PET-OMat-S (machine-learned potential) predicts that ZrTiV3Ni (R3m) has a Hill-averaged shear modulus G_H of 44.45 GPa, a polycrystalline Young's modulus (Hill) of 120.8 GPa, an elastic stiffness c11 of 189.8 GPa, an elastic stiffness c12 of 106.7 GPa, an elastic stiffness c13 of 121.1 GPa and an elastic stiffness c33 of 216.4 GPa.
Experiment gives PbS (Fm-3m) a volume of 25.86 Å³/atom (120 K, diffraction). PET-OMAD-S (machine-learned potential) predicts that PbS (I4/mmm) has a volume of 25.7 A^3/atom.
DFT (LDA) gives Al2 Fe3 Sn1 (P-3m1, #164) an elastic stiffness c13 of 114.3 GPa, an elastic stiffness c33 of 370.4 GPa, an elastic stiffness c44 of 100.5 GPa, a maximum spin magnetic moment on a single atom of 0.395 μ_B, an E_MCA (positive: easy axis, negative: easy plane) of 0.001 meV per atom and a volumetric magnetocrystalline anisotropy K_mc (positive for easy axis, negative for easy plane) of 0.010 MJ/m³.
DFT (r2SCAN) gives LaPdInGa2 (Imm2) (+4.5% biaxial strain in the (100) plane, other dimensions held) a DOS near E_F (about ±0.2 eV) of 0.499 states/eV per atom, a strain energy per atom of 46.20 meV per atom and a ⟨σ_∥⟩ (tension positive) of 6.852 GPa.
DFT (r2SCAN) gives In1 N8 Sc1 Y6 (P2/m, #10) ([100] axis strained uniaxially by +1.6%) a volume of 14.1 A^3/atom.
PET-OMAD-S (machine-learned potential) predicts that Sc5SeS4 (Immm) has an incompressibility of 99 GPa.
MACE-MPA-0 (machine-learned potential) predicts that Os1 Ta5 (P4/mmm, #123) has a formation energy of -0.18 eV/atom.
hybrid DFT (HSE06) predicts that B2 Ba2 Mn1 O6 (C2/m, #12) (ferromagnetic (010) sheets with alternating magnetization) (remark: doubtful: it includes the strain energy of another functional's geometry) has an energy relative to the FM-initialized state of -2.21 meV per Mn atom.